[DFT-HSE06] ZrTiO4 (P2/c), +2.4% biaxial strain in the (001) plane: calculated band-gap energy = 4.1 eV; vs expt.: unstrained ZrTiO4 (alloy, Pbcn): band gap 3.65 eV (diffuse reflectance at room temperature)
[DFT-PBE] monoclinic Tl2LaLuS4 (C2/m): hole effective mass (harmonic mean over directions) = 0.410 m_e
[DFT (LDA)] tetragonal CoNi2Al3 (P4/mmm), +2% biaxial strain in the (001) plane, other dimensions held: calculated band-gap energy = 0.0 eV
[optB88-vdW] hexagonal ZrBr3 (P63/mcm), +1.6% biaxial strain in the (11-20) plane (remark: doubtful): DOS near E_F (about ±0.2 eV) = 0.423 states/eV per atom
[DFT-PBEsol] Al2PAs (R3m): incompressibility = 79 GPa
[PET-OMat-S (machine-learned potential)] rhombohedral Bi2RuFeO6 (R3): arithmetic mean of the Voigt and Reuss shear moduli = 32.95 GPa, E_VRH = 89.41 GPa, single-crystal elastic constant C11 = 187.4 GPa, single-crystal elastic constant C12 = 127.7 GPa, single-crystal elastic constant C13 = 70.90 GPa, single-crystal elastic constant C33 = 104.5 GPa
[PET-MAD-S 1.6 (machine-learned potential)] Pb2CGe (Pmn21) (remark: without LO-TO splitting): highest phonon wavenumber at q = 0 (without LO–TO splitting) = 459 cm^-1
[WC] rhombohedral In2Ga2As3Sb (R3m), +0.75% uniaxial strain along [0001]: calculated band-gap energy = 0.0 eV
[DFT-PBEsol] hexagonal BaAlBO3F2 (P-62c), -1% biaxial strain in the (0001) plane: out-of-plane strain normal to (0001) = 0.888 %
[DFT-PBE] hexagonal SrMnO3 (P63/mmc), on the lattice of BaMnO3: mean nearest-neighbor separation = 2.119 Å, average nearest-neighbor distance at the 12-coordinate Sr site = 2.980 Å
[DFT-PBE] tetragonal ordered Mg0.5Hg0.5S (P4/mmm): DOS near E_F (about ±0.2 eV) = 0.203 states/eV per atom, average band velocity magnitude at E_F = 5.368 10⁵ m/s
[PET-OMAD-S (machine-learned potential)] monoclinic InGa2Al2Sb5 (Cm), +0.8% biaxial strain in the (010) plane: E(ε) − E(0) = 1.117 meV per atom, average of the two in-plane principal stresses (tension taken as positive) = 0.760 GPa